PET-OMat-S (machine-learned potential) gives IrMoTaTi (F-43m, No. 216) an arithmetic mean of the Voigt and Reuss shear moduli of 106.9 GPa, a Young's modulus (Voigt–Reuss–Hill average) of 276.9 GPa, a stiffness matrix element C11 of 400.9 GPa, a stiffness matrix element C12 of 137.4 GPa, a stiffness matrix element C44 of 92.89 GPa and a Poisson's ratio νH in the Hill approximation of 0.295.

SevenNet-0 (machine-learned potential) gives Pb7S3SeTe3 (R3m) an arithmetic mean of the Voigt and Reuss shear moduli of 19.27 GPa, a Young's modulus (Voigt–Reuss–Hill average) of 50.07 GPa, a stiffness matrix element C11 of 64.03 GPa, a stiffness matrix element C12 of 24.94 GPa, a stiffness matrix element C13 of 34.49 GPa and a stiffness matrix element C33 of 58.56 GPa.

LDA predicts that Tl3ClBr2 (P-3m1, No. 164) has an arithmetic mean of the Voigt and Reuss shear moduli of 8.71 GPa, a Young's modulus (Voigt–Reuss–Hill average) of 23.64 GPa, a stiffness matrix element C11 of 40.03 GPa, a stiffness matrix element C12 of 17.23 GPa and a stiffness matrix element C13 of 25.60 GPa.

r2SCAN+D3(BJ) gives CO2 (P42/mnm, No. 136) (1.5 GPa) an arithmetic mean of the Voigt and Reuss shear moduli of 7.40 GPa, a Young's modulus (Voigt–Reuss–Hill average) of 19.63 GPa, a stiffness matrix element C11 of 21.08 GPa, a stiffness matrix element C12 of 17.59 GPa and a stiffness matrix element C13 of 16.24 GPa. In the lab, CO2 (solid, Pa-3) at ambient pressure shows a Young's modulus of 13.12 GPa (80 K).

r²SCAN gives cubic diamond (C) an arithmetic mean of the Voigt and Reuss shear moduli of 546.5 GPa, a Young's modulus (Voigt–Reuss–Hill average) of 1167 GPa, a stiffness matrix element C11 of 1108 GPa, a stiffness matrix element C12 of 121.4 GPa and a stiffness matrix element C44 of 585.0 GPa. In the lab, C (Fd-3m) shows a shear modulus of 535 GPa (diamond), a Young's modulus of 1100 GPa (diamond, approximate value), a C11 of 1075 GPa (diamond, single crystal, GHz-ultrasonic interferometry), a C12 of 124 GPa (diamond, single crystal, 298 K, adiabatic) and a C44 of 576 GPa (diamond, single crystal, 298 K, adiabatic).

PET-OMat-S (machine-learned potential) predicts that MoLiK2O3F3 (R3, No. 146) has an arithmetic mean of the Voigt and Reuss shear moduli of 11.94 GPa, a Young's modulus (Voigt–Reuss–Hill average) of 32.20 GPa, a stiffness matrix element C11 of 53.49 GPa, a stiffness matrix element C12 of 28.92 GPa, a stiffness matrix element C13 of 22.53 GPa and a stiffness matrix element C33 of 62.99 GPa.

GGA-PBEsol predicts that ZnB2GeN4 (I-42m, No. 121) has an arithmetic mean of the Voigt and Reuss shear moduli of 178.6 GPa, a Young's modulus (Voigt–Reuss–Hill average) of 438.0 GPa, a stiffness matrix element C11 of 411.4 GPa, a stiffness matrix element C12 of 175.7 GPa and a stiffness matrix element C13 of 182.3 GPa.

Stillinger-Weber (force field) gives 9R-ZnS an arithmetic mean of the Voigt and Reuss shear moduli of 22.20 GPa, a Young's modulus (Voigt–Reuss–Hill average) of 60.94 GPa, a stiffness matrix element C11 of 110.8 GPa, a stiffness matrix element C12 of 64.83 GPa, a stiffness matrix element C13 of 63.17 GPa and a stiffness matrix element C33 of 111.5 GPa. As measured, ZnS (sphalerite, F-43m) has a shear modulus of 31.5 GPa (298 K). As measured, ZnS (zincblende, F-43m) has a Young's modulus of 75 GPa.